| Compound | Symmetry | Functional | Result | observed |
|---|---|---|---|---|
| silver yttrium sulfide AgYS2 | R-3m | HSE06 | calculated band-gap energy 3.02 eV | - |
| rhenium ruthenium phosphide ReRuP | Pnma | r2SCAN | total magnetic moment per atom 0.00 μB/atom | - |
| TlSr2InCl6 | Amm2 | r2SCAN+rVV10 | mean atomic volume 30.2 Å³ per atom | - |
| scandium protactinium fluoride ScPaF8 | P4/mcc | r2SCAN+rVV10 | total magnetic moment per atom 0.00 μB/atom | - |
| manganese zirconium oxide MnZrO3 | R3c | r2SCAN+U | total magnetic moment per atom 0.00 μB/atom | - |
| Cl2HgO2Pb2 | C2/m | r2SCAN+rVV10 | crystal density 7.92 g/cc; energy above the convex hull of competing phases -50 meV atom⁻¹; cohesive energy of the solid 3.39 eV per atom | - |
| chromium diiodide | I4_1/amd | r2SCAN+rVV10 | ΔEf -0.59 eV per atom | CrI2 (phase not stated): formation enthalpy = -37.5 kcal/mol (298 K) |
| LaAuAs | P63/mmc | PBE | mean atomic volume 24.2 Å³ per atom | - |
| cadmium tetraphosphide | P2_1/c | PBE | mean atomic volume 21.1 Å³ per atom | volume = 20.67 Å³/atom (diffraction) |
| yttrium oxytelluride | I4/mmm | diffusion Monte Carlo on cohesion (with LDA's fixed nodes, against r2SCAN) | ΔE_coh (DMC − DFT) 0.19 eV per atom | - |
| CaMnCr2O6 | Amm2 | r2SCAN+U | highest magnetic moment on any atom 2.63 μB; saturation magnetisation μ_0M_s 0.00 T; min(E_non-FM) − EFM -26 meV per magnetic atom | - |
| sodium triborate | P2_1/c | r2SCAN+rVV10 | bulk modulus K 55 GPa | - |